Calculated properties

Ca2Co in I4/mmm
functional: DFT-r2SCAN
maximum spin moment within an atomic sphere: 1.63 Bohr magnetons

Au5Sb in C2/m
functional: DFT-r2SCAN
Re εr at 633 nm wavelength: -16
imaginary dielectric function ε2(633 nm): 23

chalcopyrite MgSnP2
functional: DFT-r2SCAN
bandgap pressure coefficient αP: 86.6 meV/GPa
calculated dE_g/d ln V: -5.44 eV
calculated dE_g^dir/d ln V: -5.44 eV
bulk modulus −V(∂P/∂V): 62.9 GPa

Mg3Pt2Zn in Pnma
functional: DFT-r2SCAN
average atomic basin volume of magnesium from Bader analysis: 6.1 Å³
average atomic basin volume of platinum from Bader analysis: 33.6 Å³
average atomic basin volume of zinc from Bader analysis: 15.3 Å³

Ce2PuI6 in C2/m
functional: r2SCAN+rVV10
net spin moment: 1.1 μB per atom

K2HoScS4 in P2/m
functional: r2SCAN shifted to the HSE06 gap
refractive index along c* at a wavelength of 589 nm: 2.21
b-axis refractive index at 589 nm: 2.37
n (E ∥ a, λ = 589 nm): 2.37

KTl2In3Cl6 in C2/m
functional: r2SCAN+rVV10
average atomic basin volume of potassium from Bader analysis: 20.6 Å³
average atomic basin volume of thallium from Bader analysis: 32.3 Å³
average atomic basin volume of indium from Bader analysis: 31.0 Å³
average atomic basin volume of chlorine from Bader analysis: 33.4 Å³

Hf2TiIrAu2Al3 in Amm2
functional: DFT-r2SCAN
imaginary part of the dielectric constant due to interband transitions at 0.5 eV: 38
imaginary part of the dielectric constant due to interband transitions at 0.75 eV: 32
imaginary part of the dielectric constant due to interband transitions at 1 eV: 34
imaginary part of the dielectric constant due to interband transitions at 1.25 eV: 30
imaginary part of the dielectric constant due to interband transitions at 1.5 eV: 26
imaginary part of the dielectric constant due to interband transitions at 2 eV: 21

Zr3CrCo8 in R3m
functional: DFT-r2SCAN
ρλ product along the least favorable axis: 21.9 ×10⁻¹⁶ Ω m²
spin polarization P of the electric current: 15 %

CsK4Cl5 in Immm
functional: r2SCAN+rVV10
m*h,b: 0.45 m_0
hole effective mass along a: 38 m_0

Ba(OH)Br in Pnma
functional: DFT-r2SCAN
K/μ: 2.24
longitudinal wave speed cL: 3.00 km s⁻¹
transverse wave speed cT: 1.58 km s⁻¹
mean acoustic wave velocity: 1.77 km s⁻¹
Debye characteristic temperature: 188 K
minimum lattice contribution to the thermal conductivity: 0.44 W/mK

FePd3 in I4/mmm
functional: DFT-r2SCAN
net spin moment: 1.1 μB per atom
measured: FePd3 (Pm-3m): saturation moment per atom 1.1 μB (magnetic induction)

RbCrUO6 in P21/c
functional: r2SCAN+U
elastic stiffness C44: 38.4 GPa
elastic stiffness C55: 16.8 GPa
elastic stiffness C66: 15.5 GPa
elastic stiffness C15: -1.6 GPa
elastic stiffness C25: -9.7 GPa
elastic stiffness C35: -19.6 GPa

CsAgCl3 in I4/mmm
functional: r2SCAN+rVV10
imaginary part of the dielectric constant due to interband transitions at 3 eV: 0.18
imaginary part of the dielectric constant due to interband transitions at 5 eV: 0.07

Y8Ge5Se in I-4
functional: DFT-r2SCAN
net spin moment: 0.1 μB per atom

Th3AsN3 in R-3
functional: DFT-r2SCAN
Th–N nearest-neighbor distance: 2.37 Å
Th–As nearest-neighbor distance: 3.11 Å

MnN2F4 in C2/m
functional: r2SCAN+U+rVV10
average volume per atom: 14 Å³ per atom

Zr2Ni2P3 in C2/m
functional: DFT-r2SCAN
E_f: -1.1 eV per atom

Ag5MnCl8 in I-4
functional: r2SCAN+U+rVV10
ρλ product along the least favorable axis: 66.8 ×10⁻¹⁶ Ω m²
spin polarization P of the electric current: 0.0 %

Pd6CuGa5 in P2/m
functional: DFT-r2SCAN
average volume per atom: 14 Å³ per atom

CuZn in Pnma
functional: DFT-r2SCAN
orbital-resolved DOS at EF for Cu 3d (eV⁻¹ per Cu atom): 0.084
orbital-resolved DOS at EF for Zn 3d (eV⁻¹ per Zn atom): 0.009

RbZnP3O9 in R32
functional: DFT-r2SCAN
rigidity modulus: 32.1 GPa
Young's modulus: 79.4 GPa
transverse contraction ratio: 0.24
mass density: 2.88 g cm⁻³
bulk modulus −V(∂P/∂V): 48.9 GPa
universal anisotropy factor AU: 0.76

Mg2TiSn in P4/mmm
functional: DFT-r2SCAN
imaginary part of the dielectric constant due to interband transitions at 0.5 eV: 15
imaginary part of the dielectric constant due to interband transitions at 0.75 eV: 13
imaginary part of the dielectric constant due to interband transitions at 1 eV: 17
imaginary part of the dielectric constant due to interband transitions at 1.25 eV: 22
imaginary part of the dielectric constant due to interband transitions at 1.5 eV: 30
imaginary part of the dielectric constant due to interband transitions at 2 eV: 22

MgPt2 in Pnma
functional: DFT-r2SCAN
mean Bader charge on magnesium atoms: 1.64 e
mean Bader charge on platinum atoms: -0.82 e

K3Fe2O4 in Fdd2
functional: r2SCAN+U
bulk modulus B0: 67 GPa

Y10Ge3Sb3 in P-62m
functional: DFT-r2SCAN
average atomic basin volume of yttrium from Bader analysis: 19.5 Å³
average atomic basin volume of germanium from Bader analysis: 35.9 Å³
average atomic basin volume of antimony from Bader analysis: 39.0 Å³

Sr2Pt4ZnSb3 in P-4m2
functional: DFT-r2SCAN
unscreened Drude ħω_p: 4.31 eV
lowest unscreened intraband plasma energy over electric-field directions: 3.57 eV
lowest-energy plasmon: 13.34 eV
−Re(ε)/Im(ε) at a wavelength of 633 nm: 0.11
absorptance averaged over the solar spectrum in the opaque limit: 44 %
T_vis of a 10 nm film: 34 %

Sr2LuWO6 in C2/m
functional: r2SCAN+U
energy above the convex hull: 2 meV atom⁻¹
mass density: 7.65 g cm⁻³

CsK3Na2Bi2 in P3m1
functional: r2SCAN+rVV10
E_f: -0.5 eV per atom

FeRhTeO6 in P42nm
functional: r2SCAN+U
K/μ: 2.33
longitudinal wave speed cL: 7.27 km s⁻¹
transverse wave speed cT: 3.80 km s⁻¹
mean acoustic wave velocity: 4.25 km s⁻¹
Debye characteristic temperature: 571 K
minimum lattice contribution to the thermal conductivity: 1.7 W/mK

Mn5SnBr12 in C2/m
functional: r2SCAN+U+rVV10
effective mass of electrons: 1.70 m_0

Li2HgGa2I6 in P-1
functional: r2SCAN+rVV10
average atomic basin volume of lithium from Bader analysis: 4.2 Å³
average atomic basin volume of mercury from Bader analysis: 34.0 Å³
average atomic basin volume of gallium from Bader analysis: 18.3 Å³
average atomic basin volume of iodine from Bader analysis: 51.4 Å³